First-principles data

* AuYOSe (P4/nmm, #129): revPBE0 calculated smallest direct gap 2.095 eV
* TiMo2VSi4 (Pmm2): AM05 (remark: doubtful: it includes the strain energy of another functional's geometry) energy of formation -0.4 eV/atom
* BaAgAuF6 (No. 5): HSE06 hybrid DFT calculated band gap 2.6 eV
* ZnBeCd$_{2}$S$_{2}$Se$_{2}$ (Pm, #6): DFT-LDA (remark: doubtful: it includes the strain energy of another functional's geometry) energy of mixing from CdZnSSe and CdBeSSe in the Pmn21 structure 5.493 meV/atom
* body-centered cubic potassium metal, +2% biaxial strain in the (001) plane, other dimensions held: r2SCAN+rVV10 calculated band gap 0.0 eV; vs measured: unstrained K (Im-3m): band gap = 0 eV (a metal, no gap)
* Sr$_{6}$Se$_{3}$TeS$_{2}$ (C2/m, #12): PET-OMAD-S (machine-learned potential) volume 30 Å³/atom
* rhombohedral KNbO3 (R3m), +2.4% biaxial strain in the (11-20) plane, other dimensions held: r2SCAN meta-GGA mean distance to the nearest neighbour 2.059 Å, shortest distance from K to its first shell of neighbours 2.781 Å, longest distance from K to its first shell of neighbours 3.021 Å
* NbSn3S8 (P-3m1): rVV10 bulk modulus 37 GPa
* PtSn$_{2}$Hf$_{2}$S$_{10}$ (P$\bar{3}$m1, #164): r2SCAN+rVV10 (remark: without LO-TO splitting) top optical phonon 370 cm-1
* CrRu2Pb (R-3m): DFT (PBEsol) density of states within about 0.4 eV of the Fermi level 0.553 states/eV per atom, shear modulus (Hill average) 94.71 GPa, Young's modulus (Hill average) 247.4 GPa, elastic constant C11 351.9 GPa, elastic constant C12 152.0 GPa, elastic constant C13 134.3 GPa
* Pd$_{5}$Co (P$\bar{6}$2m, #189): DFT (PBEsol) net moment 0.7 μB/atom
* Ti2Au2NiCuZn2 (P-4m2): HSE06 hybrid DFT calculated band gap 0.0 eV
* Heusler Ru$_{2}$VSi, at 2.5 GPa: HSE06 hybrid DFT (remark: not the ground state) volume 13 Å³/atom
* SnGe$_{7}$Si$_{4}$ (P1, #1), +1.6% biaxial strain in the (001) plane, other dimensions held: MACE-MPA-0 (machine-learned potential) (remark: without LO-TO splitting) top optical phonon 376 cm-1
* L10 CuAu (P4/mmm, #123), +2% uniaxial strain along [100], other dimensions held: HSE06 hybrid DFT lowest optical phonon at the zone centre (negative if imaginary) 122.4 cm⁻¹
* ZnHgC4N4Se3S (P1): r2SCAN meta-GGA energy of formation 0.1 eV/atom
* Na2ZnSiSe4 (I-42m): HSEsol calculated band gap 2.9 eV
* TiNbRh4Al2 (Pmm2): r2SCAN meta-GGA density 8.573 g/cm³, mean distance to the nearest neighbour 2.578 Å, lattice constant a 3.868 Å, lattice constant b 4.025 Å, lattice constant c 7.545 Å, mean distance from the Rh site to its 12 nearest neighbours 2.750 Å
* SnRuMg (Pmmm, #47): DFT-LDA density of states within about 0.2 eV of the Fermi level 0.457 states/eV per atom, mean Fermi velocity 6.591 10⁵ m/s, shear modulus (Hill average) 57.07 GPa, Young's modulus (Hill average) 145.6 GPa, Poisson's ratio (Hill average) 0.276, longitudinal speed of sound in a polycrystal 5.199 km/s
* WVTi$_{2}$ (Fm$\bar{3}$m, #225): PET-OMat-S (machine-learned potential) lowest optical phonon at the zone centre (negative if imaginary) 58.02 cm⁻¹
* Ru$_{2}$YGeAs (I4mm, #107): DFT (PBEsol) bulk modulus 156 GPa
* Mo$_{3}$Fe$_{3}$Ge$_{2}$ (R32, #155): PBEsol+DMFT largest lasting moment of a d shell in the paramagnet 0.871 μB, largest instantaneous moment of a d shell 2.003 μB, mass enhancement of the quasiparticles 1.868
* CdPbSrO$_{2}$Cl$_{2}$ (Cm, #8): HSE06 hybrid DFT calculated smallest direct gap 3.993 eV
* CaB$_{2}$GeO$_{6}$ (R$\bar{3}$, #148): HSE06 hybrid DFT calculated band gap 6.7 eV